Calculated properties

Task: estimate the DFT (r2SCAN) result for orthorhombic ScNaSnS4 (space group Imma).
Answer: hole mass (harmonic mean over directions) 1.072 m_e

Q: What does DFT (r2SCAN) give for tetragonal CaCu2Se4 (space group I41/a) (at 1 GPa)?
A: The lattice constant a is 7.334 Å, the lattice constant c is 11.55 Å, the density is 5.166 g/cm³, the mean distance to the nearest neighbour is 2.425 Å and the mean distance from the Cu site to its 4 nearest neighbours is 2.356 Å.

Task: estimate the CHGNet 0.3.0 (machine-learned potential) result for BaCaRh2O8 (space group C2) (remark: without LO-TO splitting).
Answer: highest zone-center phonon 617 cm-1

Q: What does rVV10 give for trigonal TaPt3S3Se5 (space group P3m1)?
A: The bulk modulus is 47 GPa.

Task: estimate the DFT (r2SCAN) result for orthorhombic CuNbMo14 (space group Cmmm) (at 2 GPa).
Answer: density of states within about 0.4 eV of the Fermi level 0.623 states/eV per atom

Experimentally, MnGaGe (P4/nmm) has a net moment of 0.553 μB/atom (at 4.2 K, from the saturation magnetisation).
Task: estimate the DFT-PBEsol result for tetragonal MnGaGe (space group P4/nmm).
Answer: magnetic moment 0.57 μB/atom

Q: What does DFT (r2SCAN) give for tetragonal AgCu2Cl4 (space group P-42m) (at 1 GPa)?
A: The density of states within about 0.2 eV of the Fermi level is 1.047 states/eV per atom.

Q: What does PBEsol0 give for AuZnInSe3 (space group Cm)?
A: The calculated smallest direct gap is 0.669 eV.

Task: estimate the DFT-PBEsol result for B2Al2NP3 (space group P3m1).
Answer: volume 13.3 Å³/atom

Q: What does hybrid DFT (HSE06) give for cubic La2Pd2O7 (space group Fd-3m)?
A: The formation energy is -1.84 eV/atom.

Q: What does r²SCAN+rVV10 give for tetragonal Ti2CoAu (space group P4/mmm)?
A: The volume is 15.0 Å³/atom.

Task: estimate the DFT (r2SCAN) result for tetragonal Rb2GeH5F (space group I4mm).
Answer: formation energy -0.61 eV/atom

Task: estimate the HSE06+D3(BJ) result for orthorhombic STe2 (space group Fmm2).
Answer: calculated band gap 0.00 eV

Q: What does hybrid DFT (HSE06) give for Cd2Zn2Se3Te (space group C2) (-1% biaxial strain in the (001) plane) (remark: doubtful: the result may have an error that comes from the set-up or the analysis)?
A: The hole mass (harmonic mean over directions) is 0.287 m_e.

Task: estimate the DFT-PBEsol result for tetragonal VAl4 (space group I4/m).
Answer: volume 14.9 Å³/atom

Measurements on unstrained LaC2 (I4/mmm) find a band gap of 0 eV (a metal, no gap).
Q: What does hybrid DFT (HSE06) give for cubic lanthanum carbide (space group Fm-3m) (in the unit cell of LaN2)?
A: The calculated band gap is 0.00 eV.

Task: estimate the r²SCAN+rVV10 result for trigonal Ge3S5Te (space group P3m1) (in the unit cell of Hf3S5Te).
Answer: density of states within about 0.2 eV of the Fermi level 0.237 states/eV per atom

Q: What does PET-OMat-S (machine-learned potential) give for hexagonal FeNiSi (space group P63/mmc)?
A: The volume is 11.1 Å³/atom.

Q: What does DFT (r2SCAN) give for orthorhombic TiRuNi3Ga3 (space group Amm2)?
A: The density of states within about 0.2 eV of the Fermi level is 0.611 states/eV per atom.

Task: estimate the rVV10 result for tetragonal ZnCoSe2 (space group P-4m2).
Answer: calculated band gap 0.43 eV

Q: What does TASK give for Be8CoIrAl2 (space group P-4m2) (+1% uniaxial strain along [100], other dimensions held)?
A: The calculated band gap is 0.52 eV.

Task: estimate the HSE12 result for rhombohedral RbZn4P3 (space group R-3m).
Answer: calculated smallest direct gap 1.595 eV

Task: estimate the TPSS result for CdZnSnSe4 (space group I-4).
Answer: electron effective mass 0.13 m_e

In experiments on C24H12B2N4S4 (P-1) at ambient pressure, the volume is 12.65 Å³/atom (173 K, diffraction).
Q: What does PBEsol+D3(BJ) give for triclinic C24H12B2N4S4 (space group P-1) (at 2 GPa)?
A: The volume is 10.3 Å³/atom.

Q: What does DFT (r2SCAN) give for BaZnCdGa2 (space group Imm2)?
A: The volume is 23.5 Å³/atom.

Task: estimate the PBEsol+D3 result for monoclinic LiCuAl2Se2S2 (space group C2).
Answer: volume 19.9 Å³/atom

Task: estimate the rev-vdW-DF2 result for trigonal NbMo3Se6Te2 (space group P3m1) (+1.6% biaxial strain parallel to (0001)).
Answer: volume 22.5 Å³/atom

Q: What does revTPSS give for orthorhombic magnesium indium telluride (space group Ama2)?
A: The electron effective mass is 0.13 m_e.

Task: estimate the hybrid DFT (HSE06) result for cubic FeCo4Pt (space group F-43m) (in the unit cell of NbCo4Pt).
Answer: magnetic moment 1.89 μB/atom

Q: What does DD-r²SCANH give for rhombohedral GdCuO2 (space group R-3m)?
A: The magnetic moment is 1.75 μB/atom.

Task: estimate the DFT-PBEsol result for Y2C3N6 (space group C2/m) (+2.4% biaxial strain in the (001) plane, other dimensions held) (remark: doubtful).
Answer: hole mass (harmonic mean over directions) 1.501 m_e

Q: What does r²SCAN+D4 give for triclinic C18H4Cl4As4S4 (space group P-1)?
A: The volume is 16.1 Å³/atom.